Simulation summary

r²SCAN+rVV10 predicts that SrBr$_{2}$·6H$_{2}$O (P321) has a mean atomic volume of 11.1 Å³ per atom. Measurements on it find a volume of 11.54 Å³/atom (291 K, diffraction).
r²SCAN+rVV10 predicts that TlCa$_{2}$SbO$_{6}$ (P2$_{1}$/c) has a magnetization M of 0.00 μB/atom.